{"formula": "Rb2PdC2", "sg": "P-3m1", "case": "-0.75% biaxial strain in the (0001) plane", "xc": "PET-MAD-S 1.6+D3(BJ) (machine-learned potential)", "strain energy per atom [meV/atom]": 0.570, "mean biaxial stress (tension positive) [GPa]": -0.490}
{"formula": "cubic SrTiO₃", "sg": "#221", "case": "+1.6% biaxial strain in the (001) plane", "observed": "unstrained SrTiO3 (Pm-3m): volume 11.91 Å³/atom (diffraction)", "xc": "DFT (PBEsol)", "V/N [A^3/atom]": 12.1}
{"formula": "CsCl-type NiAl", "case": "-2% uniaxial strain along [110]", "observed": "unstrained NiAl (Pm-3m): volume 11.96 Å³/atom (diffraction)", "xc": "DFT (PBE)", "V/N [A^3/atom]": 12.0}
{"formula": "HfZrTi2Si4", "sg": "Pm", "case": "+2.25% biaxial strain in the (010) plane", "xc": "vdW-DF2", "DOS near E_F (about ±0.2 eV) [states/eV per atom]": 0.327}
{"formula": "ordered Hf₀.₂₅Zr₀.₇₅Se₂", "sg": "#12", "xc": "DFT (PBEsol)", "mass density [g/cm3]": 7.092, "average nearest-neighbor distance [Å]": 2.667, "unit-cell parameter a [Å]": 15.49, "lattice constant b [Å]": 4.962, "cell length c [Å]": 6.613, "lattice parameter β (conventional cell) [°]": 92.98}
{"formula": "Ca₂SnGeF₈", "sg": "#99", "case": "at 4 GPa", "xc": "rVV10", "V/N [A^3/atom]": 13.2}
{"formula": "ordered Sn₀.₂₅Si₀.₂₅Ge₀.₅", "sg": "#122", "case": "-3% biaxial strain in the (001) plane", "xc": "r2SCAN meta-GGA", "hole effective mass (harmonic mean over directions) [m0]": 0.108}
{"formula": "Cu2InScO4", "sg": "C2/m", "xc": "DFT (PBEsol)", "remark": "doubtful", "hole effective mass (harmonic mean over directions) [m0]": 3.954}
{"formula": "NbWTe₄", "case": "freestanding sheet, +3% uniaxial strain along a shortest lattice vector, other dimensions held", "xc": "DFT (PBEsol)", "remark": "doubtful: the average over energy may be far from the value at the Fermi level itself, and can even change the other way", "DOS near E_F (about ±0.2 eV) [states/eV per atom]": 0.676}
{"formula": "Hf₂SnGeO₈", "sg": "#65", "xc": "DFT (PBEsol)", "calculated electronic band gap [eV]": 1.93}
{"formula": "ordered In₀.₇₅Ga₀.₂₅P", "sg": "#8", "xc": "DFT (PBE)", "hole effective mass (harmonic mean over directions) [m0]": 0.153}
{"formula": "ordered MgSe₀.₅Te₀.₅", "sg": "#160", "xc": "DFT (PBEsol)", "calculated minimum vertical band gap [eV]": 1.667}
{"formula": "MgHgZn₄S₆", "sg": "#160", "xc": "PET-OMat-S (machine-learned potential)", "Hill shear modulus [GPa]": 26.50, "VRH-averaged elastic modulus E [GPa]": 69.52, "elastic stiffness coefficient c11 [GPa]": 97.05, "elastic stiffness coefficient c12 [GPa]": 45.24, "elastic stiffness coefficient c13 [GPa]": 38.04, "elastic stiffness coefficient c33 [GPa]": 118.7}
{"formula": "Cd₄GeSiO₈", "sg": "#82", "xc": "MACE-MPA-0 (machine-learned potential)", "remark": "without LO-TO splitting", "maximum zone-center phonon frequency (no LO-TO splitting) [cm-1]": 807}
{"formula": "In₂SbBi", "sg": "#99", "xc": "PET-OMat-S (machine-learned potential)", "remark": "doubtful: it includes the strain energy of another functional's geometry", "heat of formation [eV atom⁻¹]": 0.04}
{"formula": "K₄Li₂AsP", "sg": "#38", "case": "-3% biaxial strain in the (001) plane", "xc": "PET-OMAD-S+D3(BJ) (machine-learned potential)", "V/N [A^3/atom]": 25.4}
{"formula": "AuGaTe2", "sg": "P4/nmm", "case": "+3% biaxial strain in the (001) plane, other dimensions held", "xc": "DFT (PBE)", "remark": "doubtful", "strain energy per atom [meV/atom]": 18.99}
{"formula": "WNb₂CN₂", "sg": "#71", "xc": "DFT (PBEsol)", "V/N [A^3/atom]": 10.6}
{"formula": "Mg3SeTe2", "sg": "C222", "xc": "DFT (PBE)", "V/N [A^3/atom]": 28.1}
{"formula": "HfSiO4", "sg": "C2", "case": "on the lattice of TiSiO4", "xc": "DFT (PBE)", "average electron effective mass [m0]": 0.63}
{"formula": "Li₈HfO₆", "sg": "#148", "case": "at 2.5 GPa", "xc": "DFT-LDA", "remark": "doubtful", "average electron effective mass [m0]": 1.49}
{"formula": "Mn₂CoPtNi₁₂", "sg": "#139", "xc": "DFT (PBEsol)", "DOS near E_F (about ±0.4 eV) [states/eV per atom]": 1.297, "spin polarization ratio near the Fermi energy [%]": -34.24, "maximum site-projected spin moment [μ_B]": 3.187}
{"formula": "AlHg", "sg": "P-6m2", "xc": "DFT (PBEsol)", "remark": "without LO-TO splitting", "maximum zone-center phonon frequency (no LO-TO splitting) [cm-1]": 209}
{"formula": "VPtS₄", "sg": "#10", "xc": "rev-vdW-DF2", "average distance from the V site to its 6 nearest neighbors [Å]": 2.385}
{"formula": "Ba₂FeNbO₆", "sg": "#123", "case": "-0.8% biaxial strain in the (110) plane", "xc": "AM05", "calculated electronic band gap [eV]": 0.00}
{"formula": "CsCl-type CoSi", "sg": "#221", "xc": "WC", "calculated electronic band gap [eV]": 0.00}
{"formula": "Co10NiPd", "sg": "P3m1", "xc": "DFT (PBE)", "DOS near E_F (about ±0.4 eV) [states/eV per atom]": 0.985, "spin polarization ratio near the Fermi energy [%]": -62.67, "maximum site-projected spin moment [μ_B]": 1.746}
{"formula": "Cr₃Si", "sg": "#223", "observed": "Cr3Si (Pm-3n): Debye temperature 439 K (film, from parallel-resistor fit to resistivity curve, Bloch-Grüneisen resistivity fit)", "xc": "PET-OMat-S (machine-learned potential)", "isotropic aggregate V_P [km s⁻¹]": 8.039, "polycrystalline shear wave velocity [km s⁻¹]": 4.665, "elastic Debye temperature θ_D [K]": 682.9}
{"formula": "CsV2P2", "sg": "I4/mmm", "xc": "DFT (PBEsol)", "mass density [g/cm3]": 4.462, "average nearest-neighbor distance [Å]": 2.600, "unit-cell parameter a [Å]": 3.867, "cell length c [Å]": 14.77, "average distance from the V site to its 4 nearest neighbors [Å]": 2.346}
{"formula": "LiYF₂I₂", "sg": "#160", "xc": "optB88-vdW", "hole effective mass (harmonic mean over directions) [m0]": 0.778}
{"formula": "Pb2ZrTiO6", "sg": "P4mm", "case": "-1.2% biaxial strain in the (001) plane", "xc": "DFT (PBE)", "calculated electronic band gap [eV]": 1.63}
{"formula": "In₄Ga₂P₅As", "sg": "#6", "xc": "DFT (PBE)", "heat of formation [eV atom⁻¹]": -0.27}